Computed values

Formula & Space group & Case & Method & Remark & Result & experiment \\
\hline
TlAuPdZr & F4̄3m, No. 216 & - & PBEsol & - & V/N 19 A^3/atom & - \\
InAlPAs & P3m1 & - & r2SCAN & - & compression modulus 72 GPa & - \\
Si₂HCl₅ & P2₁/c, No. 14 & at 1.5 GPa & rVV10 & - & V/N 23 A^3/atom & - \\
CaS2 & Pa-3 & - & r2SCAN+D3(BJ) & - & compression modulus 51 GPa & - \\
ordered NiSi₀.₂₅Ge₀.₇₅ & Pm, No. 6 & +1.5% biaxial strain in the (010) plane & r2SCAN & - & DOS within ~0.2 eV of EF 0.281 states/eV per atom; average in-plane stress (tensile positive) 2.551 GPa & - \\
SrLi₂Se₂ & P3̄m1, No. 164 & - & MACE-MPA-0+D3(BJ) (machine-learned potential) & - & GH 27.01 GPa; VRH-averaged elastic modulus E 66.68 GPa; second-order elastic constant C11 75.75 GPa; second-order elastic constant C12 21.03 GPa; second-order elastic constant C13 25.60 GPa; second-order elastic constant C33 81.07 GPa & - \\
YbRuIn2 & Cmcm & on the lattice of YbNiIn2 & HSEsol & - & DOS within ~0.2 eV of EF 0.569 states/eV per atom & - \\
B19 VPt & Pmma & - & mBEEF & - & V/N 14 A^3/atom & VPt (P4/mmm): volume 14.08 Å³/atom (diffraction) \\
AuPtF₆ & R3̄, No. 148 & at 4 GPa & vdW-DF3-opt1 & doubtful: a missing or small moment may come from starting with too little spin, or none & DOS within ~0.2 eV of EF 1.131 states/eV per atom & - \\
V₂MgS₄ & Pnnm, No. 58 & on the lattice of MgNb2S4 & HSE06 & - & computed electronic band gap 0.5 eV & - \\
V₅Nb & P3̄m1, No. 164 & - & HSE06 & doubtful: it includes the strain energy of another functional's geometry & enthalpy of formation 0.0 eV/atom & - \\
ordered GaAs₀.₅Sb₀.₅ & Aem2, No. 39 & - & PBEsol+D3(BJ) & doubtful: it includes the strain energy of another functional's geometry & enthalpy of formation -0.2 eV/atom & - \\
rocksalt strontium monoxide & Fm3̄m, No. 225 & - & PBEsol & - & electron band mass 0.50 m_0 & electron mass 0.77 m_e (polaron, Hall mobility) \\
SnCuPd₂ & Pmma, No. 51 & - & LDA & - & DOS within ~0.4 eV of EF 0.457 states/eV per atom & - \\
ordered Mo₀.₂₅W₀.₇₅Te₂ & Imm2, No. 44 & - & r2SCAN+rVV10 & doubtful & directionally averaged hole effective mass (harmonic mean) 1.260 m_0 & - \\
CaSbO₃ & R3̄, No. 148 & on the lattice of CaBiO3 & Hartree-Fock & - & median energy of optical transitions 14.47 eV & - \\
Cu₃NiPt₄ & P4/mmm, No. 123 & +3% uniaxial strain along [100], other dimensions held & PET-OMat-S (machine-learned potential) & - & ΔE vs. the undeformed cell 9.385 meV atom⁻¹; σ_uniaxial (tensile > 0) 7.114 GPa & - \\
PtS & P42/mmc & -0.75% biaxial strain in the (001) plane & r2SCAN & doubtful & directionally averaged hole effective mass (harmonic mean) 0.419 m_0 & - \\
epsilon-dititanium nitride & P4₂/mnm, No. 136 & - & WC & - & DOS within ~0.2 eV of EF 0.496 states/eV per atom & - \\
Ga₂S₂Te & I4₁md, No. 109 & +1% uniaxial strain along [100] & PBEsol & doubtful & directionally averaged hole effective mass (harmonic mean) 0.508 m_0 & - \\
Ni₆HfAs & P4/mmm, No. 123 & - & PBEsol & - & DOS within ~0.2 eV of EF 0.467 states/eV per atom & - \\
CuTiSi & P6₃/mmc, No. 194 & - & SevenNet-0 (machine-learned potential) & - & enthalpy of formation -0.5 eV/atom & - \\
Co₂SrO₃ & Cmmm, No. 65 & - & PBEsol & - & DOS within ~0.2 eV of EF 0.856 states/eV per atom; spin polarization around the Fermi energy -73.77 % & - \\
Sn₆Cu₃Ag₂Pd & P3m1, No. 156 & - & HSE06 & - & computed electronic band gap 0.0 eV & - \\
HfZrNi2Au & Cmmm & -1% biaxial strain in the (001) plane & r2SCAN & doubtful & DOS within ~0.2 eV of EF 0.575 states/eV per atom & - \\
C₂₆H₃₄N₄ & P1̄, No. 2 & - & PET-OMat-S+D3(BJ) (machine-learned potential) & - & V/N 8 A^3/atom & volume 8.30 Å³/atom (173 K, diffraction) \\
Mg₃PbSeTe₃ & Pmm2, No. 25 & - & PBEsol+D3(BJ) & - & electron band mass 0.48 m_0 & - \\
Zn₃Cu₂PtHf₃ & P6̄2m, No. 189 & - & HSE06 & doubtful: it includes the strain energy of another functional's geometry & enthalpy of formation -0.4 eV/atom & - \\
CdMn2Rh3 & P4/mmm & - & PET-OMat-S (machine-learned potential) & - & GH 62.34 GPa; VRH-averaged elastic modulus E 163.8 GPa; second-order elastic constant C11 210.4 GPa; second-order elastic constant C12 109.7 GPa; second-order elastic constant C13 122.4 GPa; second-order elastic constant C33 189.4 GPa & - \\
VW₂S₅Te & P3m1, No. 156 & - & rVV10 & - & V/N 19 A^3/atom & - \\
W₂TaB₄ & Immm, No. 71 & - & PBEsol & doubtful: two programs disagree under PBEsol & absorption index k at 589 nm 4.515; absorption index k at 193 nm 2.304 & - \\
NbTaGe & I4/mmm & - & LDA & - & DOS within ~0.2 eV of EF 0.563 states/eV per atom & - \\